DFT results

We ran MACE-MPA-0 (machine-learned potential) on tetragonal RbO4Cl (I-42m, tetragonal) and found that its atomic volume is 20.0 Å³/atom. Experiment gives RbO4Cl (Pnma) a volume of 16.82 Å³/atom (diffraction).
When rhombohedral TaW6 (R-3m, rhombohedral) is calculated with PBEsol, the atomic volume is 15.9 Å³/atom.
When rhombohedral GeSb3 (R-3m, rhombohedral) is calculated with optB86b-vdW, the atomic volume is 28.4 Å³/atom.
We ran HSE06 on rhombohedral MgHgZn3Se5 (R3m, rhombohedral) and found that its atomic volume is 25.0 Å³/atom.
We ran PBEsol on tetragonal W2Ni (I4/mcm, tetragonal) and found that its atomic volume is 13.9 Å³/atom.
When tetragonal CaRu2Zn2B (P4/mmm, tetragonal) is calculated with PET-OMat-S (machine-learned potential), the atomic volume is 16.2 Å³/atom.
When tetragonal Ti4Zn (I4/mmm, tetragonal) is calculated with HSEsol (remark: doubtful: it relaxed to a cell whose proportions differ from the given one's by over 8%), the atomic volume is 16.2 Å³/atom.
When hexagonal SrAgAs (P63/mmc, hexagonal) is calculated with PBEsol, the atomic volume is 24.1 Å³/atom. As measured, it has a volume of 24.55 Å³/atom (diffraction).
When tetragonal FePt3 (P4/mmm, tetragonal) is calculated with LDA, the atomic volume is 14.0 Å³/atom. In the lab, FePt3 (Pm-3m) shows a volume of 14.42 Å³/atom (diffraction).
We ran PET-OMat-S (machine-learned potential) on hexagonal Ca2ZnTe3 (P6322, hexagonal) and found that its atomic volume is 30.5 Å³/atom.
When 4H-carborundum (+1.6% [11-20] uniaxial strain) is calculated with LDA, the atomic volume is 10.3 Å³/atom. In the lab, unstrained SiC (27-layer polytype, R3m) shows a volume of 10.34 Å³/atom (diffraction).
We ran PBEsol on monoclinic Au2Al (C2/m, monoclinic) and found that its atomic volume is 16.6 Å³/atom.
We ran r2SCAN on CoAl5 (P4/mmm) and found that its atomic volume is 14.4 Å³/atom.
When tetragonal Mg4SrEr (I-4m2, tetragonal) is calculated with PBEsol, the atomic volume is 28.2 Å³/atom.
When tetragonal lanthanum orthovanadate (LaVO4) (I41/a, tetragonal) is calculated with r2SCAN0, the atomic volume is 13.3 Å³/atom. In the lab, LaVO4 (P21/c) shows a volume of 13.90 Å³/atom (293 K, diffraction).
When Zn3Al (C2/m) (+2% biaxial strain in the (010) plane) is calculated with r2SCAN+D4 (remark: doubtful: the k-mesh, or the interpolation on it, may be too coarse), the atomic volume is 14.9 Å³/atom.